DFT results

InGa4Al3As8 in R3m | r2SCANh+SOC | calculated band gap: 1.20 eV
cesium rubidium telluride CsRbTe in P4/nmm, No. 129 | DD-RSH-CAM | calculated band gap: 3.69 eV
TiGeO4 in I-4m2, No. 119, biaxially strained by -1% in the (001) plane | HSE | calculated band gap: 4.09 eV
lead titanium oxide PbTi2O5 in Pmmn, No. 59, at a pressure of 6 GPa | GLLB-SC | calculated band gap: 3.19 eV
tungsten phosphide WP2 in Cmc21, No. 36, biaxially strained by -1% in the (100) plane | WC | calculated band gap: 0.00 eV; vs experiment: unstrained WP2 (Cmc21): band gap = 0 eV (a metal, no gap)
PbTiO3 in P21/m | r2SCAN+rVV10 | calculated band gap: 3.38 eV
CdAlGaSe3Te in P1, No. 1 | BEEF-vdW | calculated band gap: 1.52 eV
sodium scandium cadmium hydride NaScCdH6 in P-6, No. 174 | HSE | calculated band gap: 3.10 eV
tin zinc selenide SnZnSe2 in R3m, No. 160, at a pressure of 2 GPa | HSE06+D3(BJ) | calculated band gap: 0.59 eV
Al2CS in I-42d | HSE | calculated band gap: 2.53 eV
MgZn2SeTe2 in Imm2, No. 44, [100], [010] shear strain component = +4.5% | HSE | calculated band gap: 2.50 eV
GeSi2 in P-3m1, No. 164, +1% equibiaxial strain in (0001), other strain components zero | evGW@r2SCAN | calculated band gap: 1.08 eV
BaMgCd in P-6m2, on the lattice of BaMgAg | GGA-PBEsol | calculated band gap: 0.00 eV
ScCdGaAl intermetallic in Pmmm, No. 47 | HSE | calculated band gap: 0.00 eV
GaNbO4 in P21212 | evGW0@r2SCAN | calculated band gap: 3.82 eV
Cu2VTeS3 in Cm, No. 8, biaxially strained by -0.75% in the (001) plane | r2SCAN+D3(BJ) | calculated band gap: 0.00 eV
Mn2Ge in P63/mmc, +3% shear strain between [0001] and [11-20] | GGA-PBEsol | calculated band gap: 0.00 eV
Sc2RhPd intermetallic in P4/mmm, No. 123 | HSE | calculated band gap: 0.00 eV
ZrNb3C2N2 in P3m1, No. 156, at the lattice parameters of TaNb3C2N2 | HSE | calculated band gap: 0.00 eV
LiIBr2 in P63/mmc, No. 194, under uniaxial strain of -1% in the [1-100] direction | revPBE0 | calculated band gap: 2.50 eV
SrO3 in Aea2, +4.5% shear strain between [100] and [010] | r2SCAN+D4 | calculated band gap: 2.88 eV
CdAl4P4Te in R3m, No. 160, under uniaxial strain of +2% in the [11-20] direction | HISS | calculated band gap: 0.97 eV
scheelite-type BaWO4 in I41/a | vdW-DF3-opt2 | calculated band gap: 4.61 eV
InGa3NSb3 in P3m1 | GAM | calculated band gap: 0.00 eV
magnesium mercury zinc telluride MgHg2ZnTe4 in P3m1, No. 156, [11-20], [0001] shear strain component = +1.12% | GW (G₀W₀@r2SCAN) | calculated band gap: 0.84 eV
Mo4W5 intermetallic in P-3m1, No. 164, [1-100], [0001] shear strain component = +1.5% | GGA-PBEsol | calculated band gap: 0.00 eV
Sc4AlGa3 in Cm, at 20 GPa | HSE | calculated band gap: 0.00 eV
molybdenum ruthenium iridium oxide MoRuIrO6 in P3m1, No. 156, +1% equibiaxial strain in (0001), other strain components zero | HSE | calculated band gap: 0.00 eV
LaNbS4 in P2/c | GGA-PBEsol | calculated band gap: 0.86 eV
CsRbHOCl in P1, -0.75% biaxial strain in the (001) plane | GW (G₀W₀@HSE06) | calculated band gap: 6.03 eV
Ag2Ga2SSe3 in R3m, No. 160 | HSE06+D3(BJ) | calculated band gap: 0.00 eV
ScAu5 intermetallic in P-62m, No. 189 | HISS | calculated band gap: 0.00 eV